Simulation summary

MgGeO₃ (I4/mcm) by rigid-ion Morse (force field) -> volume per atom 9.8 Å³ per atom; vs expt.: MgGeO3 (C2/c): volume 10.88 Å³/atom (293 K, diffraction)
VWN₂ (vanadium tungsten nitride) (Pmn2₁), biaxial ε∥ = +4.5%, (001) plane by PET-OMat-S (machine-learned potential) -> energy relative to the unstrained structure 31.10 meV/atom, mean in-plane normal stress in the tension-positive convention 9.862 GPa
W₅MoN₆ (tungsten molybdenum nitride) (P-6m2), biaxial ε∥ = +1.5%, (0001) plane by DFT (PBE) -> volume per atom 10.6 Å³ per atom
cubic perovskite RbMnF₃, biaxial ε∥ = -4.5%, (001) plane by DFT (PBEsol) -> volume per atom 14.3 Å³ per atom
24R-SiC, -0.75% uniaxial strain parallel to [0001] by PET-MAD-S 1.6 (machine-learned potential) -> energy relative to the unstrained structure 0.987 meV/atom, uniaxial stress (tension positive) -3.921 GPa
MnPtNi6 (P4/mmm) by MACE-MPA-0 (machine-learned potential) -> lowest zone-center optical phonon frequency (negative if imaginary) 114.6 cm^-1
GeSc2SeTe3 (Imm2) by DFT (PBE) -> cell length a 5.812 Å, length of lattice vector b 5.890 Å, c-axis length 11.50 Å, D_calc 5.267 g/cm^3, nearest-neighbor distance averaged over all atoms 2.783 Å, distance from selenium to the closest atom in its first coordination shell 2.582 Å
RuNi (R-3m), +3% biaxial strain in the (0001) plane, other dimensions held by optB88-vdW -> electronic density of states near the Fermi level (within about 0.2 eV) 1.562 states/eV per atom, mean Fermi speed 3.346 10⁵ m/s, energy relative to the unstrained structure 40.52 meV/atom, mean in-plane normal stress in the tension-positive convention 16.01 GPa
rhombohedral Al4C3 (R-3m), +2.4% uniaxial strain along [1-100] by HSEsol -> calculated bandgap energy 1.95 eV; vs expt.: unstrained Al4C3 (R-3m): band gap 2.3 eV (single crystal, optical absorption)
TiWO₄ (titanium tungsten oxide) (Pc) by DFT (PBEsol) (remark: doubtful: it includes the strain energy of another functional's geometry) -> formation energy -2.48 eV atom⁻¹
Rb5Cl4I (P4/mmm), at 1.5 GPa by DFT (PBE) (remark: without LO-TO splitting) -> highest Γ-point phonon frequency 176 cm^-1
Pb7Si (P3m1) by PET-MAD-S 1.6 (machine-learned potential) -> volume per atom 38.5 Å³ per atom
Sr₃ZrSn₂O₉ (strontium zirconium tin oxide) (P-3m1) by DFT (PBE) (remark: without LO-TO splitting) -> highest Γ-point phonon frequency 801 cm^-1
Te₃MoO₁₂ (R-3), biaxial ε∥ = +1%, (0001) plane by PET-OMat-S (machine-learned potential) -> energy relative to the unstrained structure 1.548 meV/atom, mean in-plane normal stress in the tension-positive convention 1.909 GPa
Ta-Ga compound Ta₃Ga₂ (P4/mbm), biaxial ε∥ = +2%, (110) plane by DFT (r2SCAN) -> volume per atom 16.9 Å³ per atom
ordered Cd₀.₅Zn₀.₅S₀.₅Se₀.₅ (R3m), +1% biaxial strain in (0001), no Poisson relaxation by PBEsol+U -> calculated bandgap energy 0.69 eV; vs expt.: Cd0.5Zn0.5S0.5Se0.5 (wurtzite, P63mc): band gap 2.45 eV (film, 300 K, optical transmission)
thortveitite-type Mn₂P₂O₇ (C2/m), biaxial ε∥ = -0.5%, (100) plane by AM05 -> calculated bandgap energy 1.73 eV
SnSe2, sheet by LDA (VWN) -> harmonic average of the effective mass of holes over crystal directions 0.339 m_0
RuWO5 (Amm2), +1.5% biaxial strain in the (010) plane by DFT (PBEsol) -> electronic density of states near the Fermi level (within about 0.2 eV) 0.283 states/eV per atom, energy relative to the unstrained structure 8.815 meV/atom, mean in-plane normal stress in the tension-positive convention 7.466 GPa
Mn-Rh-Lu compound MnRh₂Lu (Fm-3m), constrained to the MnRh₂Ti lattice by r2SCAN+rVV10 -> electronic density of states near the Fermi level (within about 0.2 eV) 0.414 states/eV per atom, mean Fermi speed 3.473 10⁵ m/s, spin polarization ratio near the Fermi energy 50.99 %, max. atomic spin moment ms 3.821 μ_B
InS (indium sulfide) (Pnma) by DFT (PBE) (remark: doubtful: it includes the strain energy of another functional's geometry) -> energy per atom referenced to the Pnnm structure 98.33 meV/atom
InAl₂N₃ (indium aluminum nitride) (Cc), biaxial ε∥ = -2.25%, (001) plane by HSE06@PBE -> calculated bandgap energy 3.49 eV
HfNb₇N₈ (hafnium niobium nitride) (Pmmm) by DFT (PBEsol) -> volume per atom 10.6 Å³ per atom
Ga₂S₃ (gallium sulfide) (P-3m1), constrained to the In₂S₃ lattice by PBE+D3(BJ) (remark: doubtful) -> elastic tensor component C11 36.79 GPa, elastic tensor component C12 56.91 GPa, elastic tensor component C13 -1.63 GPa, elastic tensor component C33 1.25 GPa, elastic tensor component C44 6.70 GPa
Mn2PBr (P3m1), on the lattice of Mn2PI by DFT (PBEsol) -> electronic density of states near the Fermi level (within about 0.2 eV) 0.912 states/eV per atom, mean Fermi speed 1.730 10⁵ m/s, spin polarization ratio near the Fermi energy -63.80 %, max. atomic spin moment ms 4.056 μ_B
Au3PS3 (R3c) by DFT (PBEsol) -> volume per atom 20.5 Å³ per atom
GeSe, 2D form, uniaxial Δa/a0 = +3%, with a the shortest lattice vector by DFT (PBEsol) (remark: doubtful: the k-points may have missed a band edge, or a crossing of bands) -> electron affinity 3.60 eV
ZrCoNiSi2 (I-4m2) by PET-OMat-S (machine-learned potential) -> volume per atom 13.6 Å³ per atom
Cu-In-Sn compound CuInSn (Cm) by PET-OMat-S (machine-learned potential) (remark: without LO-TO splitting) -> highest Γ-point phonon frequency 152 cm^-1
Li5PS4Cl2 (Amm2) by DFT (PBE) -> harmonic average of the effective mass of holes over crystal directions 1.496 m_0
SbVSe4, sheet by HSEsol -> net spin moment 0.26 Bohr magnetons per atom
ordered W₀.₅Mo₀.₅S₀.₇₅Se₁.₂₅ (P3m1), +1.6% biaxial strain in (0001), no Poisson relaxation by PBE+D3(BJ) -> energy relative to the unstrained structure 7.394 meV/atom, mean in-plane normal stress in the tension-positive convention 3.889 GPa